DFT results

ScFeO₃ (space group R3̄c) / SOGGA / average DOS within approximately ±0.2 eV of the Fermi level 0.528 states/eV per atom / near-EF spin polarization -98.11 % / maximum local spin moment 0.875 μ_B [measured: ScFeO3 (R3c): ordered moment 3.71 μB (for Fe, 5 K, neutron powder diffraction)]
RhCo₃N (space group Pm3̄m) / HSE06 / average DOS within approximately ±0.2 eV of the Fermi level 0.191 states/eV per atom / near-EF spin polarization -77.04 % / maximum local spin moment 2.024 μ_B
Rh₅Al₃ (space group Cmmm), -0.5% (001) biaxial strain / PBEsol / average DOS within approximately ±0.2 eV of the Fermi level 0.639 states/eV per atom / strain energy 0.812 meV atom⁻¹ / ⟨σ∥⟩ (tension positive) -1.830 GPa
Eu2AuGe (space group Fm-3m), +1.5% shear strain between [001] and [110] / PBEsol / average DOS within approximately ±0.2 eV of the Fermi level 3.244 states/eV per atom / ⟨vF⟩ 0.794 10⁵ m/s / near-EF spin polarization 87.73 % / maximum local spin moment 6.472 μ_B / strain energy 0.555 meV atom⁻¹ / shear stress component 0.504 GPa
BaSr2Hg4 (space group Immm), -1.5% biaxial strain in the (001) plane / PBEsol / average DOS within approximately ±0.2 eV of the Fermi level 0.747 states/eV per atom / strain energy 1.812 meV atom⁻¹ / ⟨σ∥⟩ (tension positive) -0.620 GPa
RuIrNi3Al5 (space group P4mm) / PBEsol / average DOS within approximately ±0.2 eV of the Fermi level 0.437 states/eV per atom
VPt₂S₆ (space group P3̄m1), P = 4 GPa / OFR2 / average DOS within approximately ±0.2 eV of the Fermi level 0.311 states/eV per atom / near-EF spin polarization 66.77 % / maximum local spin moment 1.341 μ_B
Sc₂CoGaGe (space group C2/m) / HSE06 / average DOS within approximately ±0.2 eV of the Fermi level 0.403 states/eV per atom
SmYCo (space group Immm), +1% biaxial strain in the (100) plane / PBEsol (remark: doubtful) / average DOS within approximately ±0.2 eV of the Fermi level 3.678 states/eV per atom / near-EF spin polarization 77.81 % / maximum local spin moment 5.545 μ_B / strain energy 0.834 meV atom⁻¹ / ⟨σ∥⟩ (tension positive) 0.600 GPa
BaGaO₃ (space group Pm3̄m) / PBEsol / average DOS within approximately ±0.2 eV of the Fermi level 1.119 states/eV per atom / shear modulus (VRH average) 47.85 GPa / Hill-averaged Young's modulus 128.9 GPa / elastic stiffness coefficient c11 218.4 GPa / elastic stiffness coefficient c12 100.5 GPa / elastic stiffness coefficient c44 41.60 GPa
Sr₂IrZn (space group P2₁/m) / r2SCAN / average DOS within approximately ±0.2 eV of the Fermi level 0.376 states/eV per atom
GeSi₇C₂ (space group Imm2), applied [010]–[001] shear of +1.5% / PBEsol / average DOS within approximately ±0.2 eV of the Fermi level 0.094 states/eV per atom / strain energy 1.105 meV atom⁻¹ / shear stress component 1.518 GPa